Computed values

Bi4O7 in P-1, no. 2 by evGW0@r2SCAN => theoretical smallest direct gap 2.671 eV [measured: band gap 1.89 eV (optical gap quoted from earlier work)]
BaPbBr4 in P-1, no. 2 by rVV10 => average volume per atom 38.0 Å3/atom